First-principles data

Crystal, Symmetry, System, Functional, Remark, Result, experiment
HfS2, Pca21, -, DFT (r2SCAN), without LO-TO splitting, highest-frequency Γ mode without LO–TO splitting 385 1/cm, "HfS2 (1T, P-3m1): highest zone-centre phonon 340.2 cm⁻¹ (300 K, Raman scattering)"
rhombohedral As2SSe2, R-3m, -1.5% equibiaxial strain in (0001), rVV10, without LO-TO splitting, highest-frequency Γ mode without LO–TO splitting 254 1/cm, -
triclinic Li2TlBiI4Br2, P1, -, DFT (r2SCAN), -, crystal density 4.755 g/cm3; avg. NN distance r_NN 2.906 Å; lattice constant a 7.375 Å; unit cell dimension b 7.383 Å; unit-cell parameter c 9.017 Å; avg. NN distance at the Li site (6 neighbors) 2.963 Å, -
cubic RbTcF6, Fm-3m, -, AM05, -, calculated E_gap 0.0 eV, -
SrAg2Se2, P-3m1, -, r²SCAN+D4, without LO-TO splitting, highest-frequency Γ mode without LO–TO splitting 168 1/cm, -
γ''-NbNi3, I4/mmm, +2% uniaxial strain along [001], r²SCAN+rVV10, -, DOS near E_F (about ±0.2 eV) 0.399 states/eV per atom; mean Fermi speed 4.209 10⁵ m/s; strain energy per atom 3.327 meV atom⁻¹; stress along the uniaxial loading direction (positive for tension) 4.548 GPa, -
trigonal Pb3Ga3Ge2SbO14, P321, -, SG4, -, volume 14 Å³/atom, -
tetragonal Cs5AuI4, I4/mmm, -, PBEsol+D3, -, calculated E_gap 2.9 eV, -
cubic Cr7Ge, Pm-3, -, BEEF-vdW, -, formation enthalpy 0.0 eV per atom, -
tetragonal Ba2Al3GaTe8, P-42m, -, HISS, -, Voigt–Reuss–Hill shear modulus 14.53 GPa; VRH Young's modulus 36.33 GPa; maximum phonon frequency at Γ (simulation cell) 371.9 1/cm; formation energy referenced to the P4/nbm phases of BaAl2Te4 and BaGa2Te4 -0.079 meV atom⁻¹; Poisson's ratio (Hill) 0.250; longitudinal acoustic velocity (polycrystalline average) 3.001 km s⁻¹, -
Sc2MnAgC, P4/mmm, -, DFT (LDA), -, net magnetization 0.0 Bohr magnetons per atom, -
MgCdZn2S4, P3m1, -, DFT (r2SCAN), without LO-TO splitting, highest-frequency Γ mode without LO–TO splitting 383 1/cm, -
C15 NbCo2, Fd-3m, +3% uniaxial strain along [111], DFT-PBEsol, -, DOS near E_F (about ±0.2 eV) 1.600 states/eV per atom; strain energy per atom 12.07 meV atom⁻¹; stress along the uniaxial loading direction (positive for tension) 10.10 GPa, -
triclinic BaSbO3, P-1, -, DFT (r2SCAN), -, formation enthalpy -2.2 eV per atom, -
rhombohedral BeZn4Se5, R3m, -, DFT (r2SCAN), -, conduction-band effective mass 0.15 m_0, -
La2AuAg3, Pmm2, -, hybrid DFT (HSE06), without LO-TO splitting, highest-frequency Γ mode without LO–TO splitting 153 1/cm, -